First-principles data

Task: estimate the r2SCAN meta-GGA result for KCuI2Br6 in P-1.
Answer: electronic band gap at the r2SCAN level without SOC 0.13 eV

Q: What does r2SCAN meta-GGA give for AuAs4 (gold arsenide) in P21/c?
A: The gold 5d density of states at the Fermi energy per eV per gold atom is 0.20, the arsenic 4s density of states at the Fermi energy per eV per arsenic atom is 0.042 and the arsenic 4p density of states at the Fermi energy per eV per arsenic atom is 0.23.

Q: What does r2SCAN meta-GGA give for Li3Cm(BO3)2 in P21/c?
A: The E_f is -2.75 eV per atom.

Task: estimate the r2SCAN meta-GGA result for CrFe6Ge in Pm-3.
Answer: plasma frequency 3.99 eV, rms band velocity at the Fermi level 3.53 ×10⁵ m/s, bulk resistivity × electron mean free path 13.4 ×10⁻¹⁶ Ω m² and spin polarization P of the electric current 60 %

Q: What does r2SCAN meta-GGA give for the Y-Sc-In compound YSc3In4 in Pmma?
A: The main component Vzz of the EFG tensor at Y is -2.43 ×10²¹ V/m² and the Y-site field-gradient asymmetry parameter is 0.51.

Task: estimate the r2SCAN meta-GGA result for the Hf-Au-Al compound Hf2AuAl2 in C2/m.
Answer: volume-normalized absorption cross section of a small nanosphere in water (400–700 nm) 18 μm²/μm³ and volume-normalized absorption cross section of a small nanosphere in water (700–1350 nm) 5.5 μm²/μm³

Task: estimate the r2SCAN+rVV10 result for La4CTe2S in P2/m.
Answer: E_f -1.60 eV per atom

Q: What does r2SCAN+U give for BaCr(AsO4)2 in C2/m?
A: The energy above the convex hull is 28 meV per atom and the mass density is 4.58 g/cm3.

Task: estimate the r2SCAN meta-GGA result for the Ca-Ag-In compound CaAg2In2 in C2/m.
Answer: average Bader volume per Ca atom 15.9 Å^3, average Bader volume per Ag atom 25.0 Å^3 and average Bader volume per In atom 28.0 Å^3

Task: estimate the r2SCAN meta-GGA result for Na3NiCr2S6 in C2/m.
Answer: electron band mass 8.80 m_e

Task: estimate the r2SCAN meta-GGA result for Cu2O2F in C2/c.
Answer: mass density 5.36 g/cm3

Task: estimate the r2SCAN meta-GGA result for Ca2Rh2Zn in Immm.
Answer: bare intraband plasma frequency ħω_p 4.11 eV, lowest bare plasma energy over all polarisations 2.98 eV, lowest plasmon energy 7.07 eV, plasmonic figure of merit −ε′/ε″ at 633 nm 0.04, solar-weighted absorptance of an optically thick sample 46 % and visible light transmittance of a 10 nm film 34 %

Task: estimate the r2SCAN meta-GGA result for Pr5B2C5 in P4/ncc.
Answer: ⟨ε2^inter⟩ (800–2500 nm) 13

Q: What does r2SCAN meta-GGA give for ZrAsS in Immm?
A: The average partial charge on zirconium by Bader partitioning is 1.94 e, the average partial charge on arsenic by Bader partitioning is -0.80 e and the average partial charge on sulfur by Bader partitioning is -1.14 e.

Q: What does r2SCAN meta-GGA give for Sr4Pd2Ag in Cm?
A: The mean atomic volume is 32.6 Å³ per atom.

Q: What does r2SCAN+U give for CrVO4 (chromium vanadium oxide) in Pmn21?
A: The effective mass of holes in the a direction is 1.7 m_e, the c-axis hole effective mass is 2.0 m_e and the hole mass along the b-axis is 2.5 m_e.

Q: What does r2SCAN+U+rVV10 give for FrCrBr3 (francium chromium bromide) in C2/m?
A: The average partial charge on francium by Bader partitioning is 0.87 e, the average partial charge on chromium by Bader partitioning is 1.27 e and the average partial charge on bromine by Bader partitioning is -0.71 e.

Q: What does r2SCAN meta-GGA give for ZrRhSi3 (zirconium rhodium silicide) in Cmmm?
A: The bare intraband plasma frequency ħω_p is 3.83 eV, the lowest bare plasma energy over all polarisations is 2.41 eV, the lowest plasmon energy is 19.21 eV, the solar-weighted absorptance of an optically thick sample is 46 %, the visible light transmittance of a 10 nm film is 23 % and the hyperbolic window width is 0.00 eV.

Task: estimate the HSE06 hybrid DFT result for Ba2ZnAsP in Pmmn.
Answer: calculated direct gap Eg^dir 0.70 eV and calculated band gap in the presence of spin-orbit coupling 0.63 eV

Q: What does r2SCAN + SOC give for Li2ScSbSe4 in P2/m?
A: The valence-band spin splitting is 0.00 meV, the k-linear spin-splitting coefficient of the valence band is 0.00 eV Å, the spin splitting ΔCB is 0.00 meV and the conduction-band spin-splitting coefficient α is 0.00 eV Å.

Task: estimate the r2SCAN+rVV10 result for CsLiBeI4 in P21/m.
Answer: mean atomic volume 37.1 Å³ per atom

Task: estimate the r2SCAN meta-GGA result for the Ti-Cu compound Ti2Cu3 in P4/nmm.
Answer: mean atomic volume 13.5 Å³ per atom
Experiment gives it a volume of 13.67 Å³/atom (diffraction).

Q: What does r2SCAN meta-GGA give for Sr3Tc2O7 (strontium technetium oxide) in I4/mmm?
A: The E_f is -2.54 eV per atom.

Q: What does r2SCAN meta-GGA give for Sc4InGaO (scandium indium gallium oxide) in Cmcm?
A: The average Bader volume per Sc atom is 12.5 Å^3, the average Bader volume per In atom is 38.8 Å^3, the average Bader volume per Ga atom is 35.5 Å^3 and the average Bader volume per O atom is 12.1 Å^3.